compound, space group, case, measured, functional, remark, result
CV₂, "P-3m1, no. 164", +2% uniaxial strain along [0001], unstrained CV2 (Pbcn): volume = 10.99 Å³/atom (diffraction), HSE12, -, volume 10.5 Å³ per atom
chalcopyrite silver thioaluminate, "I-42d, no. 122", at 0.5 GPa, "AgAlS2 (chalcopyrite, I-42d) at ambient pressure: band gap = 3.13 eV", r2SCAN+D3(BJ), -, calculated band gap 2.59 eV
CaPbMo₂O₈, "I-4, no. 82", -, -, DFT (PBEsol), -, electron effective mass 2.03 electron masses
CuAl₅, "P-1, no. 2", -, -, EAM (force field), -, volume 15.9 Å³ per atom
Rb₃HCl₂, "P-3m1, no. 164", -, -, DFT (LDA), -, electron effective mass 0.45 electron masses
ordered In₀.₂₅Al₀.₇₅P, "P3m1, no. 156", -, -, DFT (r2SCAN), without LO-TO splitting, highest zone-center phonon 462 cm⁻¹
BAl₄Sb₅, "Cm, no. 8", -, -, DFT (r2SCAN), -, lowest optical phonon at the zone centre (negative if imaginary) 61.69 cm⁻¹
Sr₂NbO₄, "I4/mmm, no. 139", +2% uniaxial strain along [110], -, OFR2, -, volume 14.5 Å³ per atom
As4S5, P21/m, at 2 GPa, -, r2SCAN+D3(BJ), -, longest distance from As to its first shell of neighbours 2.517 Å; change in volume -9.353 %
LaYTa₂O₈, "C2, no. 5", -, -, hybrid DFT (HSE06), -, mean distance from the Y site to its 8 nearest neighbours 2.396 Å
PtNO₂F₆, "Cmmm, no. 65", at 1 GPa, -, rVV10, -, magnetic moment 0.10 μB per atom
SrYRu₂Si₂, "P4mm, no. 99", on the lattice of LaYRu2Si2, -, DFT (r2SCAN), -, resistivity from phonons at 300 K (in the basal plane) 77.37 μΩ cm; resistivity from phonons at 300 K (along c) 70.79 μΩ cm; electron-phonon coupling constant λ 0.403; electrons' mean free path at 300 K 2.904 nm
rhombohedral BiAlO₃, "R3c, no. 161", -, -, DFT (PBEsol), -, volume 11.0 Å³ per atom
TiMo₇, "P4/mmm, no. 123", -, -, DFT (r2SCAN), -, density 9.572 g/cm³; mean distance to the nearest neighbour 2.724 Å; lattice constant a 4.448 Å; lattice constant c 6.309 Å; mean distance from the Ti site to its 8 nearest neighbours 2.732 Å
ordered Mg₀.₅Cd₀.₂₅Zn₀.₂₅S, "R3m, no. 160", -, -, GW (G0W0 from HSE06), -, calculated band gap 2.49 eV
SrNbNO₂, "I4cm, no. 108", "+1% uniaxial strain along [110], other dimensions held", -, DFT (r2SCAN), without LO-TO splitting, highest zone-center phonon 927 cm⁻¹
PtRu₃, "Pm-3m, no. 221", -, -, DFT (PBEsol), -, volume 13.7 Å³ per atom
BiAlPAs, P-4m2, on the lattice of TlAlPAs, -, PET-MAD-S 1.6 (machine-learned potential), without LO-TO splitting, highest zone-center phonon 435 cm⁻¹
CaCdH₂O₂F₂, "Pm, no. 6", -, -, SevenNet-0 (machine-learned potential), -, shear modulus (Hill average) 24.23 GPa; Young's modulus (Hill average) 64.60 GPa; highest zone-centre vibration of the computed cell 3501 cm⁻¹; energy of mixing from CaHOF and CdHOF in the Pmn21 structure -1.188 meV/atom; Poisson's ratio (Hill average) 0.333; longitudinal speed of sound in a polycrystal 5.068 km/s
ordered Rb₀.₅K₀.₅TlBr₁.₅Cl₀.₅, "Pm, no. 6", -, -, DFT (LDA), -, formation energy -1.48 eV per atom
Li₂ThBr₆, "P-31m, no. 162", -, -, MACE-MPA-0+D3(BJ) (machine-learned potential), -, shear modulus (Hill average) 7.82 GPa; Young's modulus (Hill average) 19.95 GPa; elastic constant C11 35.04 GPa; elastic constant C12 10.11 GPa; elastic constant C13 5.55 GPa; elastic constant C33 24.22 GPa
half-Heusler TiIrSb, -, at 2 GPa, -, HISS, -, lowest optical phonon at the zone centre (negative if imaginary) 209.1 cm⁻¹
Ru₂Si, "Fm-3m, no. 225", -, -, DFT (PBEsol), without LO-TO splitting, highest zone-center phonon 404 cm⁻¹
HfSn2S4Se2, Cm, -, -, DFT (LDA), -, energy of mixing from Sn3S4Se2 and Hf3S4Se2 in the Cm structure 56.92 meV/atom
NaLi₂PBr₆, "R-3, no. 148", -, -, hybrid DFT (HSE06), -, calculated band gap 3.62 eV
ordered Mg₀.₅Cd₀.₅Se, "P-4m2, no. 115", -, -, WC+SOC, -, calculated smallest direct gap 1.223 eV
Sn3PbS3Se, Cm, -, -, AM05, -, volume 24.9 Å³ per atom
Sn2Ge2SSe3, Pm, +1% biaxial strain in the (001) plane, -, r2SCAN+rVV10, -, lattice constant a 4.582 Å; lattice constant b 3.956 Å; density 5.377 g/cm³; mean distance to the nearest neighbour 2.607 Å; shortest distance from Sn to its first shell of neighbours 2.622 Å; longest distance from Sn to its first shell of neighbours 2.755 Å
YScIn₂N₄, "P-42m, no. 111", -, -, DFT (PBEsol), -, volume 15.7 Å³ per atom
ordered Ga₀.₅Al₀.₅As₀.₇₅Sb₀.₂₅, "R3m, no. 160", -, -, PET-OMAD-S (machine-learned potential), -, elastic constant C44 29.77 GPa; Poisson's ratio (Hill average) 0.259; Vickers hardness (empirical estimate) 5.122 GPa; longitudinal speed of sound in a polycrystal 4.740 km/s; transverse speed of sound in a polycrystal 2.705 km/s; elastic Debye temperature 309.5 K
SnC7, P-43m, -, -, hybrid DFT (HSE06), doubtful: it includes the strain energy of another functional's geometry, formation energy 1.39 eV per atom
ordered Mg₀.₅Cd₀.₂₅Zn₀.₂₅O, "P-4m2, no. 115", -, -, DFT (PBEsol), -, volume 12.8 Å³ per atom